DFT results

| Crystal | Symmetry | Case | Functional | Remark | Result | expt. |
|---|---|---|---|---|---|---|
| beta-GaSe | P6_3/mmc | two-dimensional crystal, 1 ML | PBE+D3(BJ) | - | ionization potential 5.83 eV | GaSe (P-6m2): ionisation energy = 5.4 eV (ultraviolet photoemission in ultrahigh vacuum) |
| Ca3Ag3P2Bi | P3 | Si substituting for P (next to 3 Ag and 6 Ca), 1 in 6 | PBE | - | substitution energy 1.49 eV | - |
| half-Heusler NiMnSb | F-43m | (110) surface, 8.3 Å film | PBE | - | density of states within about 0.2 eV of the Fermi level 0.332 states/eV per atom; largest spin moment on one atom 3.742 μB | - |
| Sn2GeW3O15 | Cm | - | PBEsol | - | mean distance from Sn to its 5 nearest neighbours 2.052 Å; mean distance from Ge to its 5 nearest neighbours 1.889 Å | - |
| cubic RbBH4 | F-43m | (001) surface, 17.4 Å film | PBE+D3 | - | electron affinity 0.90 eV | - |
| fcc La | Fm-3m | (001) surface, 20.4 Å film | PBE | doubtful | density of states within about 0.2 eV of the Fermi level 1.647 states/eV per atom | - |
| Al13Os4 | P-1 | neutral Al vacancy (site 4 of 7), 34-atom cell, Os-rich | PET-OMAD-S (machine-learned potential) | - | formation energy 0.62 eV | - |
| CdO | F-43m | (110) surface, 10.9 Å film | optB88-vdW | - | surface energy 0.94 J/m2 | CdO (Fm-3m): mean surface energy = 0.5 J/m² (rough surface enthalpy from heat of dissolution of powder, heat of solution calorimetry) |
| WHfSTe3 | P3m1 | Ta substituting for Hf, 1 in 4 | rev-vdW-DF2 | - | substitution energy 1.18 eV | - |
| Co3Ti3GeSi2 | P-62m | - | PBEsol | - | formation energy -0.79 eV/atom | - |
| ordered Sn0.5Ge0.25Si0.25(11-20) surface | R3m | slab thickness 6.5 Å, H-passivated | PET-OMAD-S (machine-learned potential) | - | surface energy relative to the bulk and H2 molecules 0.355 J/m² | - |
| WGeSi | - | thin (001)-oriented layer, ~12 Å thick ({101} of the parent tetragonal lattice), outermost Ge replaced by Pd | PBEsol | - | mean distance to the nearest neighbour 2.583 Å; height between the outermost atoms 11.10 Å; distance from a replaced site to the nearest atom of the rest of the film 2.638 Å | - |
| YNbPd | I4mm | - | PBE | - | density of states within about 0.2 eV of the Fermi level 0.878 states/eV per atom; mean Fermi velocity 2.630 10⁵ m/s | - |
| rutile SnO2 | P42/mnm | (100) surface, 4.8 Å film | HSEsol | - | calculated smallest direct gap 3.418 eV | bulk SnO2 (P42/mnm): band gap = 3.6 eV (300 K, optical) |
| β-TaNO(001) surface | P2_1/c | t_film = 5.1 Å | LDA | - | mean distance to the nearest neighbour 1.929 Å; distance between the film's outermost nuclei 4.588 Å; shortest distance between two atoms 1.899 Å | - |
| CaSb2(100) surface | Cmcm | t_film = 9.1 Å | SevenNet-l3i5 (machine-learned potential) | - | surface energy 0.41 J/m2 | - |
| TiSiO4 | Cmmm | V_Si^0 center, (001) biaxial strain ε = -2% (indexed on the ordered crystal's axes), 24 atoms per cell | PBE | - | net spin moment of the cell 3.934 μB; largest spin moment on one atom 0.805 μB | - |
| LuBiO3 | P3m1 | - | SevenNet-0 (machine-learned potential) | - | volume 14.2 Å³/atom | - |
| AlCoRu | Cmcm | - | PBEsol | - | lattice constant a 4.182 Å; lattice constant b 8.506 Å; lattice constant c 4.243 Å; density 8.229 g/cm³; mean distance to the nearest neighbour 2.454 Å; shortest distance between two atoms 2.410 Å | - |
| B4N3P | R-3m | sheet, 2 layers | PBE+D3(BJ) | - | electron affinity 3.19 eV | - |
| double perovskite WCuBa2O6 | - | - | vdW-DF-cx | doubtful: it relaxed to a cell whose proportions differ from the given one's by over 8% | calculated band gap 0.00 eV | - |
| ZrTiSi2 | - | (100) film, about 8 Å thick (on the ordered crystal's own axes), with Hf for the outermost Ti | MS2 | - | work function 3.51 eV | - |
| InPd5As | P4/mmm | Pt_Pd center (12-fold site), substituted fraction x = 1/20 | PET-OMat-S (machine-learned potential) | - | substitution energy 0.16 eV | - |
| PtSSe | P3m1 | Bi_Pt center (next to 6 Se), substituted fraction x = 1/8 | LDA | doubtful: it includes the strain energy of another functional's geometry | substitution energy 1.12 eV | - |